DFT results

- brucite MgO2H2: HSEsol average volume per atom 7.8 Å3/atom; vs experiment: volume 8.15 Å³/atom (diffraction)
- grossular garnet Al2Ca3Si3O12: r2SCAN+D3 static dielectric constant ε_0 8.4; vs experiment: static permittivity 8.53 (grossular, 298 K)
- cubic spinel Ga2ZnO4: PBE rigidity modulus μ of the isotropic aggregate 77.7 GPa, isotropic Young's modulus 202 GPa, Poisson's ratio of a randomly oriented polycrystal 0.301, single-crystal elastic constant C11 234 GPa, single-crystal elastic constant C12 137 GPa, single-crystal elastic constant C13 137 GPa; vs experiment: Young's modulus 227 GPa (polycrystal)
- chalcopyrite InCuTe2: rVV10 sound velocity, longitudinal 3.44 km/s, S-wave velocity V_S 1.77 km/s, Debye temperature 185 K; vs experiment: longitudinal speed of sound 3.52 km/s (at room temperature, by ultrasonic pulse-echo, on a polycrystal), transverse speed of sound 1.853 km/s (polycrystal, 295 K, ultrasonic pulse-echo), Debye temperature 195 K (calorimetric, specific heat)
- cotunnite-type SnCl2 [Pnma]: B3LYP (remark: it relaxed far from the starting structure) lattice parameter along the a axis 8.424 angstrom, b 4.329 angstrom, length of lattice vector c 11.634 angstrom; vs experiment: a = 7.793, b = 4.43, c = 9.207 Å (diffraction, on the paper's own axes)
- antifluorite Be2C: PBEsol average volume per atom 6.7 Å3/atom; vs experiment: volume 6.77 Å³/atom (diffraction)
- rock-salt YN, with r2SCAN cell and atomic positions: RPA E_f -1.92 eV atom⁻¹; vs experiment: formation enthalpy -301 kJ/mol (298 K)
- NaCl-type NaBr: r2SCANh calculated lowest direct bandgap 5.61 eV; vs experiment: band gap 7.5 eV (NaCl structure)
- GaLiS2 [No. 33]: PBEsol average volume per atom 19.8 Å3/atom; vs experiment: volume 19.90 Å³/atom (diffraction)
- CuHgSe2O6 [No. 14], with r2SCAN cell and atomic positions: B3LYP calculated lowest direct bandgap 3.88 eV
- Heusler AlTiCo2 [No. 225]: optB88-vdW average volume per atom 12.3 Å3/atom
- aragonite-type SrCO3: B3LYP calculated bandgap energy 6.72 eV